In<sub>5</sub>P<sub>2</sub>Sb<sub>3</sub> in R3m, #160, -0.75% biaxial strain in the (11-20) plane; DFT (PBEsol); lattice constant a 4.410 Å; lattice constant c 53.99 Å; density 5.449 g/cm³; mean distance to the nearest neighbour 2.660 Å; shortest distance from In to its first shell of neighbours 2.532 Å; longest distance from In to its first shell of neighbours 2.817 Å
Ge3BiGaTe6 in R3m, +2.4% biaxial strain in the (0001) plane; rev-vdW-DF2; lattice constant a 4.296 Å; lattice constant c 60.58 Å; density 6.492 g/cm³; mean distance to the nearest neighbour 2.920 Å; shortest distance from Ge to its first shell of neighbours 2.852 Å; longest distance from Ge to its first shell of neighbours 3.170 Å
In<sub>4</sub>PSb<sub>3</sub> in P-43m, #215, -0.75% uniaxial strain along [110]; DFT-LDA; volume 31.1 Å³/atom
GaInO<sub>6</sub>Sc<sub>2</sub> in R3, #146; DFT (PBEsol) (remark: without LO-TO splitting); top optical phonon 633 cm-1
Li<sub>4</sub>O<sub>6</sub>TaY in C2, #5; GW (G0W0 from PBE); calculated smallest direct gap 5.922 eV
CuBr<sub>2</sub> (copper dibromide) in C2/m, #12, -1.6% biaxial strain in the (001) plane; r2SCAN+D3(BJ); density of states within about 0.2 eV of the Fermi level 0.678 states/eV per atom; mean Fermi velocity 3.433 10⁵ m/s; energy relative to the unstrained cell 2.788 meV/atom; mean in-plane stress, positive in tension -1.086 GPa
Li2Pd3SO8 in R-3m; SevenNet-l3i5 (machine-learned potential) (remark: without LO-TO splitting); top optical phonon 644 cm-1
Ge<sub>4</sub>Li<sub>3</sub>Mn in P-1, #2; DFT (PBE); volume 16.5 Å³/atom
SeS2 in C2, -2% biaxial strain in the (010) plane; PBE0; calculated band gap 2.74 eV
wurtzite InAs in P63mc, -3% biaxial strain in the (0001) plane; revPBE; energy relative to the unstrained cell 19.53 meV/atom; mean in-plane stress, positive in tension -3.432 GPa
NiO<sub>6</sub>Sr<sub>2</sub>Te in I4/m, #87, +1% uniaxial strain along [001]; DFT (PBE) (remark: not the ground state); volume 12.8 Å³/atom; vs experiment: unstrained NiO6Sr2Te (C2/m): volume = 12.34 Å³/atom (diffraction)
Cd<sub>6</sub>S<sub>5</sub>Se in Cm, #8; Stillinger-Weber (force field); bulk modulus 60 GPa
GeHgSe<sub>2</sub> in Pmn2<sub>1</sub>, #31, -1.2% biaxial strain in the (001) plane; HSE06 hybrid DFT (remark: doubtful); calculated band gap 0.81 eV
Fe<sub>2</sub>Ni<sub>3</sub>Pt<sub>3</sub> in P4mm, #99, +1% uniaxial strain along [001]; AM05; net moment 1.14 μB/atom
O<sub>5</sub>SnW in Amm2, #38; DFT (PBE) (remark: doubtful: the gap is so narrow that the bands may be crossed or inverted); calculated smallest direct gap 0.572 eV
Mg<sub>6</sub>O<sub>7</sub>Zn in R-3m, #166; DFT (PBE); hole mass (harmonic mean over directions) 1.742 m_e